Q: What does DFT-HSE06 give for cubic AgC4InN4 (No. 215) (at a pressure of 6 GPa)?
A: The calculated band gap is 5.55 eV.

When Al2GaN3 (alloy, P63mc) is measured, the band gap is 4.87 eV (film, optical transmittance and reflectance).
Task: estimate the DD-r2SCANH result for orthorhombic Al2GaN3 (No. 44) (uniaxially strained by +1.5% along [001]).
Answer: calculated band gap 5.21 eV

Q: What does BEEF-vdW give for Li2SnGeSe3S (Cm) (-0.8% biaxial strain in the (100) plane)?
A: The mean atomic volume is 24.7 Å3/atom.

Task: estimate the rMS-RPBEl result for orthorhombic AuLiNb (No. 67) (remark: doubtful: it includes the strain energy of another functional's geometry).
Answer: ΔEf -0.26 eV per atom

Task: estimate the r2SCAN+rVV10 result for tetragonal Cu2MgTe4Zr (No. 121).
Answer: mean atomic volume 29.6 Å3/atom

Task: estimate the DFT-r2SCAN result for cubic Bi3InO (No. 221).
Answer: density of states within about 0.2 eV of the Fermi energy 0.688 states/eV per atom

Q: What does WC give for hexagonal AgLaSb (No. 194)?
A: The density of states within about 0.2 eV of the Fermi energy is 0.861 states/eV per atom.

Task: estimate the DFT-HSE06 result for tetragonal BPSi2 (No. 122) (at a pressure of 8 GPa) (remark: without LO-TO splitting).
Answer: top zone-centre optical mode 835 cm-1

Q: What does rev-vdW-DF2 give for Cs3RbLi2P2 (Pm) (+3% uniaxial strain along [100], other dimensions held)?
A: The total energy per atom referenced to zero strain is 2.053 meV/atom and the longitudinal stress in uniaxial tension (+) or compression (−) is 0.603 GPa.

Task: estimate the DFT (LDA) result for hexagonal Ni5Pt (No. 187) (+1.5% biaxial strain parallel to (0001), zero out-of-plane strain).
Answer: magnetic moment 0.57 Bohr magnetons per atom

Q: What does DFT-HSE06 give for tetragonal Ag2LiPdZr8 (No. 139)?
A: The density of states within about 0.4 eV of the Fermi energy is 0.482 states/eV per atom, the highest Γ-point phonon frequency of the simulation cell is 411.7 cm-1 and the mixing enthalpy with respect to P4/mmm Zr4PdAg and P4/mmm Zr4LiAg is -10.77 meV/atom.

Q: What does PET-OMat-S (machine-learned potential) give for hexagonal CuLaNiSi (No. 187)?
A: The ΔEf is -0.52 eV per atom.

Task: estimate the DFT-PBEsol result for monoclinic CaF5Zn (No. 15) (lattice fixed to that of SrZnF5).
Answer: mean nearest-neighbour distance 2.007 Å and mean bond length between the Ca site and its 7 nearest neighbours 2.389 Å

Task: estimate the DFT-PBEsol result for Rb3AsO4 (P63).
Answer: total (electronic + ionic) dielectric constant 5.2

Task: estimate the DFT-HSE06 result for monoclinic PS2Se2Tl (No. 5) (lattice fixed to that of InPS2Se2).
Answer: calculated band gap 1.72 eV

Task: estimate the OFR2 result for YTiB4 (P6/mmm) (on the lattice of YZrB4).
Answer: density of states within about 0.2 eV of the Fermi energy 0.281 states/eV per atom

Q: What does BEEF-vdW give for orthorhombic Ca3Ir6Lu2Y (No. 65)?
A: The density of states within about 0.4 eV of the Fermi energy is 0.411 states/eV per atom.

Task: estimate the DFT-PBEsol result for rhombohedral Al4AsInP4 (No. 160) (uniaxially strained by +2% along [1-100]).
Answer: mean atomic volume 22.1 Å3/atom

Task: estimate the GFN1-xTB (tight binding) result for monoclinic MoNbS4 (No. 6).
Answer: mean atomic volume 16.5 Å3/atom

Q: What does DFT-PBEsol give for rhombohedral As2BrCa4I (No. 166) (remark: without LO-TO splitting)?
A: The top zone-centre optical mode is 234 cm-1.

Q: What does B1WC give for Mg2HgZn2Se5 (R3m)?
A: The calculated direct band gap is 1.438 eV.

Task: estimate the DFT-PBEsol result for orthorhombic Ag4HfMg (No. 65) (at a pressure of 1.5 GPa).
Answer: density of states within about 0.2 eV of the Fermi energy 0.400 states/eV per atom

Task: estimate the DFT-PBEsol result for YCoAl2 (Cmcm) (remark: without LO-TO splitting).
Answer: top zone-centre optical mode 348 cm-1

Q: What does GW (G0W0@r2SCAN) give for orthorhombic GeMg2O4Zn (No. 25)?
A: The calculated band gap is 2.76 eV.